r2SCAN run on BiNaO6Te [#149] finished: formation enthalpy = -1.19 eV/atom
r2SCAN run on CaTiO3 [Pbcm] finished: formation enthalpy = -3.46 eV/atom [measured: CaTiO3 (Pnma): formation enthalpy = -1661 kJ/mol (298 K, Kubaschewski's thermochemical tables)]
PBEsol run on AlMg3Rh4 [#229] finished: formation enthalpy = -0.59 eV/atom
PBEsol run on Cu4Ge4LiMg4 [#215] finished: formation enthalpy = -0.19 eV/atom
HSE06 run on trizirconium tetranitride (Zr3N4) [#166] finished: formation enthalpy = -1.61 eV/atom
r2SCAN+rVV10 run on AgAsF6Hg [#143], no spin finished: formation enthalpy = -1.85 eV/atom
PBEsol run on wurtzite BeO [P63mc] finished: formation enthalpy = -2.81 eV/atom [measured: formation enthalpy = -598.7 kJ/mol (bromellite, 298 K)]
r2SCAN run on CuOPbSe [#129] finished: formation enthalpy = -0.69 eV/atom
r2SCAN run on HfO5PbSi [#2] finished: formation enthalpy = -2.88 eV/atom
r2SCAN+rVV10 run on CuHf3ScTe2Zr2 [#38] finished: formation enthalpy = -0.59 eV/atom
r2SCAN run on AlFe3Y2 [#166] finished: formation enthalpy = -0.12 eV/atom
r2SCAN+rVV10 run on AsCdIn3Se4 [#1] finished: formation enthalpy = -0.63 eV/atom